First-principles data

- C<sub>2</sub>H<sub>7</sub>N<sub>3</sub>S<sub>2</sub> (space group P-1): LDA computed band gap 1.49 eV
- Sc<sub>6</sub>WO<sub>12</sub> (space group R-3), +1% uniaxial strain along [1-100]: SCAN0 computed band gap 5.72 eV
- MnFe<sub>2</sub>PtPd<sub>2</sub> (space group P2/m), on the lattice of MnFe2PtNi2: PBEsol computed band gap 0.00 eV
- Sr<sub>2</sub>B<sub>2</sub>O<sub>5</sub> (strontium pyroborate) (space group Immm): LDA computed band gap 3.10 eV
- T′-type La326: HSE06 computed band gap 0.00 eV
- Pt<sub>2</sub>Ni<sub>3</sub>Al<sub>5</sub> (space group P4/mmm): mBEEF computed band gap 0.00 eV
- SrTa<sub>2</sub>O<sub>6</sub> (strontium metatantalate) (space group P-31m): r2SCANh computed band gap 5.83 eV [experiment: SrTa2O6 (Pnma): band gap = 4.4 eV (powder, diffuse-reflection absorption spectroscopy)]
- CoPt<sub>4</sub> (space group I4/mmm), +0.8% biaxial strain in the (001) plane: PBEsol computed band gap 0.00 eV